We ran PBEsol on trigonal KScTe2 [P-3m1, trigonal] and found that its average electron effective mass is 0.65 m_0.
When rhombohedral AuIrS2 [R-3m, rhombohedral] is calculated with r2SCAN, the ΔH_f is -0.44 eV per atom.
We ran BEEF-vdW on hexagonal ScPtGa [P63/mmc, hexagonal] and found that its density of states within about 0.2 eV of the Fermi energy is 0.431 states/eV per atom.
We ran PBEsol on rhombohedral CuGaSn2O6 [R3, rhombohedral] and found that its average volume per atom is 11.3 Å³/atom.
When Zr6PtSb2 [P-62m] (+3.6% biaxial strain in the (11-20) plane, other dimensions held) is calculated with PBEsol, the frequency of the lowest Γ-point optical mode (negative values denote imaginary frequencies) is 87.29 1/cm.
We ran r2SCAN on monoclinic Cu2Te2S [C2/m, monoclinic] (in the Ag2Te2S lattice) (remark: doubtful: a control may not isolate what it is meant to, or may not be quite as described; without LO-TO splitting) and found that its highest optical phonon frequency at Γ is 234 1/cm.
We ran PBEsol on tetragonal W2Co6AlCu3 [I4mm, tetragonal] and found that its net spin moment is 0.26 μ_B/atom.
When CsCl-type ScRu is calculated with MACE-MPA-0 (machine-learned potential), the average volume per atom is 16.6 Å³/atom. Experimentally, it has a volume of 16.43 Å³/atom (diffraction).
When trigonal BaLaCd2Zn2 [P-3m1, trigonal] is calculated with BLYP, the average volume per atom is 29.4 Å³/atom.
We ran MACE-MPA-0 (machine-learned potential) on triclinic SnGe7Si4 [P1, triclinic] (biaxially strained by +1.6% in the (001) plane, cell otherwise fixed) and found that its E_strained − E_unstrained is 6.058 meV per atom and its mean in-plane stress (negative in compression) is 2.514 GPa.
When tetragonal MgCu2GeTe4 [I-42m, tetragonal] is calculated with r2SCAN, the average volume per atom is 28.4 Å³/atom.
We ran HSE06 on hexagonal ZrPtGa [P63/mmc, hexagonal] (ε = +1.5% along [11-20], all other strain components zero) (remark: without LO-TO splitting) and found that its highest optical phonon frequency at Γ is 250 1/cm.
When rhombohedral B2Ga2Al3P7 [R3m, rhombohedral] is calculated with PBEsol, the ΔH_f is -0.27 eV per atom.
We ran HSE06 on rhombohedral LuAuO2 [R-3m, rhombohedral] and found that its calculated min. direct gap is 3.616 eV.
We ran PET-MAD-S 1.6 (machine-learned potential) on monoclinic Y4Se3STe2 [C2, monoclinic] and found that its average volume per atom is 31.9 Å³/atom.
When Rb2Li2CaZnSe4 [C222] (+2.25% shear strain between [010] and [001]) is calculated with PBEsol, the frequency of the lowest Γ-point optical mode (negative values denote imaginary frequencies) is 44.52 1/cm, the ε_∞ (isotropic average) is 4.535 and the mean long-wavelength refractive index is 2.130.
When Hf2MoTiN2 [Amm2] is calculated with r2SCAN, the average volume per atom is 13.7 Å³/atom.
When monoclinic Fe5Rh [C2/m, monoclinic] is calculated with HSE06, the calculated E_g is 0.00 eV.
We ran HSE06 on SnGePb6 [P3m1] and found that its average volume per atom is 38.3 Å³/atom.
We ran PET-MAD-S 1.6 (machine-learned potential) on trigonal SiGe4C [P3m1, trigonal] (uniaxially strained by +2.25% along [1-100]) and found that its average volume per atom is 18.9 Å³/atom.
We ran LDA on tetragonal WCu2Al [P4/mmm, tetragonal] and found that its density of states within about 0.2 eV of the Fermi energy is 0.250 states/eV per atom and its mean Fermi velocity ⟨v_F⟩ is 6.935 10⁵ m/s.
When rhombohedral Sr4SnTe5 [R-3m, rhombohedral] is calculated with r2SCAN (remark: without LO-TO splitting), the highest optical phonon frequency at Γ is 161 1/cm.
We ran PBEsol on tetragonal YRh2NiB [P4/mmm, tetragonal] (uniaxially strained by +2% along [100]) (remark: without LO-TO splitting) and found that its highest optical phonon frequency at Γ is 563 1/cm.
We ran LDA on tetragonal WCo2Ni [I4/mmm, tetragonal] and found that its ΔH_f is -0.14 eV per atom.
We ran PET-OMat-S (machine-learned potential) on Pb5SeTe4 [C2/m] (+3% biaxial strain in the (010) plane) and found that its average volume per atom is 35.5 Å³/atom.
We ran HSEsol on MgPt2Zn3 [Cmmm] and found that its calculated E_g is 0.00 eV.
We ran LDA on rock-salt HgO and found that its density of states within about 0.4 eV of the Fermi energy is 0.341 states/eV per atom and its largest normal-mode wavenumber at the simulation cell's Brillouin-zone center is 350.9 1/cm.
We ran r2SCAN on trigonal SnB2O3F2 [P31m, trigonal] (remark: doubtful: it includes the strain energy of another functional's geometry) and found that its ΔH_f is -2.52 eV per atom.
We ran PBEsol on V2WMo2 [R-3m] and found that its bulk modulus B is 257 GPa.
When monoclinic Zr6Al2GaC3 [C2/m, monoclinic] ((001) plane strained biaxially by -3%) is calculated with r2SCAN, the average volume per atom is 16.5 Å³/atom.
We ran r2SCAN on orthorhombic AgCu3 [Cmmm, orthorhombic] and found that its electrical resistivity at 300 K is 2.4 μΩ cm.
We ran r2SCAN+SOC on hexagonal La2GaAl2Ge [P-6m2, hexagonal] ((0001) plane strained biaxially by +1%) and found that its density of states within about 0.2 eV of the Fermi energy is 0.404 states/eV per atom.